With optB86b-vdW, we obtain for cubic YHF (F-43m) (at 4 GPa) a volume of 12.5 Å³ per atom.
Calculations on 4H-Ge (+1.2% biaxial strain in the (0001) plane) with Tersoff (force field) yield a volume of 23.1 Å³ per atom. In experiments on unstrained Ge (Fd-3m), the volume is 22.63 Å³/atom (diffraction).